{"formula": "CrLiAsI", "sg": "P3m1, no. 156", "xc": "PBE", "atomic volume [Å³/atom]": 22}
{"formula": "Mg3Sb2As2P2", "sg": "Cmm2, no. 35", "xc": "MACE-MPA-0 (machine-learned potential)", "atomic volume [Å³/atom]": 27}
{"formula": "NbTiPb2O6", "sg": "P4/mmm, no. 123", "case": "-0.75% equibiaxial strain in (001)", "xc": "PBE", "atomic volume [Å³/atom]": 13}
{"formula": "Zr3N2O3", "sg": "Cmc21, no. 36", "xc": "WC", "atomic volume [Å³/atom]": 14}
{"formula": "AlGa2As3", "sg": "I-4m2, no. 119", "xc": "GFN1-xTB (tight binding)", "atomic volume [Å³/atom]": 23}
{"formula": "Al5InN5As", "sg": "P3m1, no. 156", "xc": "rVV10", "atomic volume [Å³/atom]": 13}
{"formula": "ZrTiV2O8", "sg": "Imm2", "xc": "LDA", "atomic volume [Å³/atom]": 10}
{"formula": "Si3C", "sg": "P3m1, no. 156", "case": "+2.4% equibiaxial strain in (0001)", "xc": "Tersoff (force field)", "atomic volume [Å³/atom]": 15}
{"formula": "anhydrite (CaSO4)", "sg": "Cmcm", "xc": "optB88-vdW", "atomic volume [Å³/atom]": 13, "lab value": "volume = 12.63 Å³/atom (diffraction)"}
{"formula": "Mg3Sb2", "sg": "P-3m1", "xc": "PBEsol+SOC", "atomic volume [Å³/atom]": 26, "lab value": "volume = 26.18 Å³/atom (diffraction)"}
{"formula": "AlGa5As6", "sg": "P3m1, no. 156", "case": "-0.8% [1-100] uniaxial strain", "xc": "GFN1-xTB (tight binding)", "atomic volume [Å³/atom]": 24}
{"formula": "GePb2C2", "sg": "R3m, no. 160", "xc": "rev-vdW-DF2", "atomic volume [Å³/atom]": 19}